First-principles data

Calculations on Pu3Tl2TeO12 (P-1, no. 2) with r2SCAN+U yield an energy above hull of 191 meV/atom and a density of 7.04 g/cm³.

Calculations on InCo (P6/mmm, no. 191) with r2SCAN yield a states at the Fermi level of 0.53 per eV per atom.

Calculations on SnLa3O (Imm2, no. 44) with r2SCAN+rVV10 yield a mean Bader charge (La) of 1.10 e, a mean Bader charge (Sn) of -1.88 e and a mean Bader charge (O) of -1.43 e.

With r2SCAN, we obtain for Al3Au4Y2 (Cmce, no. 64) a field gradient Vzz (Y) of 3.53 ×10²¹ V/m² and a field gradient's asymmetry (Y) of 0.62.

With r2SCAN+U, we obtain for Sr2NiCmO6 (Fm-3m, no. 225) a field gradient Vzz (Sr) of 0.00 ×10²¹ V/m², a field gradient Vzz (Ni) of 0.00 ×10²¹ V/m², a field gradient Vzz (Cm) of 0.00 ×10²¹ V/m², a field gradient Vzz (O) of 9.66 ×10²¹ V/m², a field gradient's asymmetry (O) of 0.00 and a quadrupole coupling size (O) of 5.98 MHz.

With r2SCAN, we obtain for PbLi2Rb2O4 (C2/m, no. 12) an electron density of states mass of 0.49 m_e, an effective density of conduction states at 300 K of 8.5e+18 per cm³, a distance to the next conduction band of 3.64 eV, a hole mass of 3.3 m_e, a hole density of states mass of 3.4 m_e and an effective density of valence states at 300 K of 1.5e+20 per cm³.

Calculations on Sr3BiGaO6 (P21/c) with r2SCAN yield an energy above hull of 0.0 meV/atom, a cohesive energy of 4.99 eV/atom, a density of 6.26 g/cm³ and a formation energy with spin-orbit coupling of -2.450 eV/atom.

Calculations on Rb2NpS3 (C2/m) with r2SCAN+rVV10 yield a largest spin moment within a sphere of 2.97 μB.

Calculations on MoNb2Ta4 (P-1, no. 2) with r2SCAN yield a mean Bader charge (Ta) of 0.04 e, a mean Bader charge (Nb) of 0.19 e and a mean Bader charge (Mo) of -0.52 e.

With r2SCAN, we obtain for FeRh4Ir (Pmmm) a net magnetic moment of 0.0 μB/atom.

With HSE06, we obtain for Cs4As3 (Cmcm, no. 63) a calculated band gap of 0.8 eV.

With r2SCAN, we obtain for SbP2O6F (C2/c, no. 15) an electron mass (along c) of 0.50 m_e and an electron mass (normal to the bc plane) of 23 m_e.

Calculations on TiNiIrPt (Pmmm) with r2SCAN yield a colour CIELAB (L*) of 85, a colour CIELAB (a*) of -1, a colour CIELAB (b*) of 0.00 and a colour CIELAB (C*) of 1.

With r2SCAN+U, we obtain for PuBa6O8 (Fm-3m, no. 225) an electrons per atom (filled shells, O 2p) of 5.2 and a band centre from the valence band top (filled shells, O 2p) of -2.15 eV.

With r2SCAN+rVV10, we obtain for IrLa5Se4 (I4/mmm, no. 139) a states at the Fermi level per eV per atom of its element (La 5d) of 0.84, a states at the Fermi level per eV per atom of its element (La 4f) of 0.12, a states at the Fermi level per eV per atom of its element (Ir 5d) of 0.20 and a states at the Fermi level per eV per atom of its element (Se 4p) of 0.053.

Calculations on PtSbS (Pca21, no. 29) with HSE06 yield a calculated band gap with spin-orbit coupling of 0.00 eV. Experiment gives PtSbS (P213) a band gap of 0 eV (a metal, no gap).

Calculations on Li2CaNb2O7 (Imm2) with r2SCAN yield a mean electron effective mass of 0.88 m_e.

Calculations on Ga3InZn4Sr2 (P-4m2, no. 115) with r2SCAN yield a shear modulus of 36.5 GPa, a Young's modulus of 90.3 GPa, a Poisson ratio of 0.24, a density of 6.01 g/cm³, a hydrostatic bulk modulus of 56.9 GPa and a universal anisotropy index of 0.23.

With r2SCAN, we obtain for Al5Zn3Ca2 (P-4m2, no. 115) a permittivity at 633 nm (ε1) of -3.0 and a permittivity at 633 nm (ε2) of 34.

Calculations on Os6Yb4O19 (I23, no. 197) with r2SCAN yield a mean Bader basin volume (Yb) of 14.0 Å³, a mean Bader basin volume (Os) of 10.4 Å³ and a mean Bader basin volume (O) of 12.4 Å³.

Calculations on SnAgLa6 (I4/mmm, no. 139) with r2SCAN yield an electrons per atom (filled shells, La 5d) of 2.3, a band centre from the Fermi level (filled shells, La 5d) of -1.09 eV, an electrons per atom (filled shells, La 4f) of 0.1, a band centre from the Fermi level (filled shells, La 4f) of -0.81 eV, an electrons per atom (filled shells, Ag 4d) of 9.8 and a band centre from the Fermi level (filled shells, Ag 4d) of -4.81 eV.

With r2SCAN, we obtain for Li4AgAl (Immm) a states at the Fermi level per eV per atom of its element (Ag 4d) of 0.036 and a states at the Fermi level per eV per atom of its element (Al 3p) of 0.69.

Calculations on ZnCaBaF6 (Imma, no. 74) with r2SCAN yield a field gradient Vzz (Ba) of -14.6 ×10²¹ V/m², a field gradient's asymmetry (Ba) of 0.33, a quadrupole coupling size (Ba) of 83.4 MHz, a highest NQR line (Ba) of 42.4 MHz, a field gradient Vzz (Ca) of -1.89 ×10²¹ V/m² and a field gradient's asymmetry (Ca) of 0.30.

Calculations on Rb3Ho3PaS8 (R-3m) with r2SCAN+rVV10 yield a net moment without 4f moments of 0.00 μB per formula unit.